According to DFT-PBEsol, HfMoSeTe3 [P3m1] (on the lattice of TiMoSeTe3) has an average DOS within approximately ±0.2 eV of the Fermi level of 0.362 states/eV per atom.

According to DFT-PBEsol, SnSiO4 [F-43m] (at 1.5 GPa) has an a of 8.096 Å, a crystallographic density Dx of 2.638 g/cm³ and a mean distance to the closest neighbouring atom of 1.657 Å.

At the DFT-PBEsol level, Na2HCl [R-3m] (remark: without LO-TO splitting) shows a highest optical phonon frequency at Γ of 661 cm^-1.

At the DFT-PBEsol level, MoSiC2 [R3m] shows an average DOS within approximately ±0.2 eV of the Fermi level of 0.394 states/eV per atom, a mean carrier speed at the Fermi energy of 3.127 10⁵ m/s, a direction-averaged Drude plasma frequency of 3.124 eV, a ħω_p,ab of 3.437 eV, a c-axis Drude plasma frequency of 2.379 eV and a (ρλ)_avg over directions of 18.91 10⁻¹⁶ Ω m².

At the DFT-PBEsol level, face-centered cubic zirconium shows an average DOS within approximately ±0.2 eV of the Fermi level of 1.416 states/eV per atom, a mean carrier speed at the Fermi energy of 5.135 10⁵ m/s, a direction-averaged Drude plasma frequency of 6.885 eV and a (ρλ)_avg over directions of 5.706 10⁻¹⁶ Ω m².

At the DFT-PBEsol level, Zr2Hf2C3N [R-3m] ((0001) biaxial strain, ε∥ = +1%, ε⊥ = 0) shows an average DOS within approximately ±0.2 eV of the Fermi level of 0.155 states/eV per atom, an E_strain of 4.504 meV atom⁻¹ and an average in-plane stress (tensile positive) of 5.951 GPa.

In the lab, Ga2Au (Fm-3m) shows a = 6.075 Å (fluorite type). According to DFT-PBEsol, fluorite-type Ga2Au has an a of 6.083 Å, a crystallographic density Dx of 9.929 g/cm³ and a mean distance to the closest neighbouring atom of 2.634 Å.

At the DFT-PBE level, SiSn [P-3m1] shows a bulk modulus B of 50 GPa.

At the SCAN level, Mn2Ge2Se3Te [Pm] (uniaxial strain ∥ [100]: -2.4%) shows an average DOS within approximately ±0.2 eV of the Fermi level of 0.081 states/eV per atom, a spin polarization around the Fermi energy of 37.91 % and a maximum local spin moment of 4.367 μ_B.

According to vdW-DF-cx, tungsten dioxide (WO2) [Pa-3] has an average DOS within approximately ±0.4 eV of the Fermi level of 0.983 states/eV per atom.

According to DFT (r2SCAN), the strontium aluminum hafnium oxide SrAl2HfO6 [R32] has a formation energy per atom of -3.28 eV per atom.

In experiments on GaAl2N3 (alloy, P63mc), the band gap is 4.87 eV (film, optical transmittance and reflectance). According to HSE06@PBE, the gallium aluminum nitride GaAl2N3 [P6_3mc] has a calculated band gap of 4.57 eV.

At the mBJ level, Sc3InN4 [Pm-3m] (-0.8% biaxial strain in the (001) plane) shows a hole effective mass mh* harmonically averaged over directions of 0.595 mₑ.

At the DFT-PBEsol level, the lanthanum zinc silicide LaZn3Si2 [P6/mmm] (P6/mmm starting geometry) shows a calculated band gap of 0.00 eV.

According to HSE06@PBE, the cadmium zinc gallium oxide CdZnGa4O8 [F-43m] has a calculated band gap of 3.60 eV.

At the DFT-PBE level, a nanosheet of magnesium cadmium chloride MgCdCl4 (remark: without LO-TO splitting) shows a highest optical phonon frequency at Γ of 312 cm^-1.